HfTiSi2C4 (space group P3m1, no. 156) by PBEsol => onset of strong absorption (10 per μm) 1.097 eV, reflectance at 589 nm 34.34 %, refractive index at 589 nm 3.559, extinction coefficient at 589 nm 0.947, refractive index at 193 nm 2.341, extinction coefficient at 193 nm 2.431
RuCoNi2Si8 (space group R-3m, no. 166), P = 9 GPa by HISS => density of states within about 0.4 eV of the Fermi level 0.181 states/eV per atom
layered perovskite K2SrTa2O7, uniaxial strain ε = -3% along [110] by HSE06 => calculated smallest direct gap 4.128 eV, hole mass (harmonic mean over directions) 1.966 m_e, energy relative to the unstrained cell 9.102 meV/atom, uniaxial stress, positive in tension -6.745 GPa
C6HBr2N3O6 (space group C2), at 1.5 GPa by HSE06+D3 => volume 13.2 Å³/atom [expt.: C6HBr2N3O6 (C2) at ambient pressure: volume = 14.61 Å³/atom (296 K, diffraction)]
Ti2WS2Se4 (space group P3m1, no. 156) by HSE06+D3(BJ) => calculated smallest direct gap 1.260 eV
Ru2Ge3 (space group C2/c, no. 15) by PET-OMat-S (machine-learned potential) => formation energy -0.19 eV/atom
Rh2Cd3 (space group P-3m1, no. 164) by HSE06 => density of states within about 0.2 eV of the Fermi level 0.249 states/eV per atom
FeTi2Si2 (space group C2/m), -1% biaxial strain in the (001) plane by r2SCAN => lattice constant a 9.229 Å, lattice constant b 3.732 Å, lattice constant c 8.939 Å, density 5.054 g/cm³, mean distance to the nearest neighbour 2.357 Å, shortest distance from Fe to its first shell of neighbours 2.177 Å
Ga3Al2As5 (space group I-4m2, no. 119), -2% biaxial strain parallel to (001) by PBEsol => calculated band gap 1.01 eV [expt.: Al0.40Ga0.60As (alloy, F-43m): band gap = 1.92 eV (film, 296 K, band-edge photoluminescence peak energy, composition by AES)]
Yb3InC (space group Pm-3m, no. 221), uniaxial strain ε = -1.5% along [111] by PBEsol => energy relative to the unstrained cell 0.984 meV/atom
LiLuCl4 (space group I4_1/a, no. 88) by MACE-MPA-0 (machine-learned potential) => volume 22.5 Å³/atom
CdHfN2 (space group P3m1) by r2SCAN => hole mass (harmonic mean over directions) 0.391 m_e, shear modulus (Hill average) 64.08 GPa, Young's modulus (Hill average) 172.0 GPa, elastic constant C11 328.8 GPa, elastic constant C12 115.7 GPa
RbBiS2 (space group R-3m, no. 166) by PBEsol => volume 28.0 Å³/atom
lacunar spinel Nb4GaS8, P = 2 GPa by LAK => density of states within about 0.4 eV of the Fermi level 0.492 states/eV per atom
Ca4Pd4AlCd (space group Pmmm, no. 47) by PET-OMat-S (machine-learned potential) => volume 22.8 Å³/atom
La4Zn3Cu (space group Pmm2, no. 25) by r2SCAN => density 6.444 g/cm³, mean distance to the nearest neighbour 2.933 Å, lattice constant a 3.817 Å, lattice constant b 4.578 Å, lattice constant c 12.02 Å, mean distance from the Zn site to its first shell of neighbours 3.084 Å